DFT results

Measurements on SnSe (orthorhombic, Pnma) find a density of 6.179 g/cm³ (300 K). Within r2SCAN+rVV10, SnSe (Cmc21) is found to have a mass density of 6.026 g/cm3, an average nearest-neighbor distance of 2.732 angstrom, a unit-cell edge length a of 4.190 angstrom, a b of 11.73 angstrom, a lattice constant c of 4.434 angstrom and a mean Sn-site bond distance (CN = 4) of 2.922 angstrom. PdPtNi₂ (P4/mmm) was studied in PBEsol, where its near-Fermi-level density of states (DOS, window half-width ≈ 0.2 eV) equals 1.581 states/eV per atom, its avg. Fermi velocity vF equals 2.662 10⁵ m/s, its degree of spin polarisation around EF equals -58.26 %, its isotropic shear modulus μ (Hill approximation) equals 92.25 GPa, its Hill-averaged Young's modulus equals 244.1 GPa and its elastic stiffness constant C11 equals 321.2 GPa. Within MS0, ordered In₀.₅Ga₀.₅YN₂ (R3m) is found to have a hole conductivity effective mass (directional harmonic mean) of 0.359 mₑ. W₃Te₄ (P6₃/m) (+3% [1-100] uniaxial strain, lateral dimensions fixed) was studied in PET-OMat-S (machine-learned potential), where its strain energy equals 7.462 meV/atom and its longitudinal stress in uniaxial tension (+) or compression (−) equals 2.929 GPa. AgAcOSe (P4/nmm) was studied in MACE-MPA-0+D3(BJ) (machine-learned potential), where its volume per atom equals 20.0 Å^3/atom. Within PBEsol, Sn₂HfBa₃O₉ (P-3m1) is found to have a ΔEf of -2.70 eV atom⁻¹. PtTeI2 (P21/m) was studied in HSE06, where its theoretical smallest direct gap equals 1.307 eV. Rh₃Sc₂Ca (P4/mmm) was studied in HSE06, where its volume per atom equals 17.5 Å^3/atom. Mg2SCl2 (P-3m1) was studied in vdW-DF3-opt2, where its electron effective mass equals 0.49 mₑ. Within r2SCAN, TiNb₂Mg (P4/mmm) (cell parameters taken from MgZr₂Ti) is found to have a frequency of the lowest Γ-point optical mode (negative values denote imaginary frequencies) of 69.99 cm-1. In experiments on unstrained Ti4Bi2O11 (C2/m), the volume is 12.24 Å³/atom (diffraction). Ti₄Bi₂O₁₁ (C2/m) (+2% (001) biaxial strain) was studied in PET-OMat-S (machine-learned potential), where its volume per atom equals 12.9 Å^3/atom. Ag₂K (Imma) was studied in PBEsol (remark: without LO-TO splitting), where its ω_max(Γ) equals 143 cm-1.